DFT results

Formula  Symmetry  Case  Theory  Calculated band gap [eV]  experimental value
rhombohedral Ba₂SrRuS₆  R3̄  -  TM  0.00  -
rhombohedral SrB₂S₄  R3̄  biaxially strained by +3% in the (0001) plane  hybrid DFT (HSE06)  4.03  -
monoclinic C₂H₉N₄S₄P  Cc  -  mBEEF  3.29  -
cubic RuAl₂  Fm3̄m  -  DFT (LDA)  0.00  RuAl2 (Fddd): band gap = 0.3 eV (polycrystal, 95% dense, Arrhenius fit of resistivity above 500 K)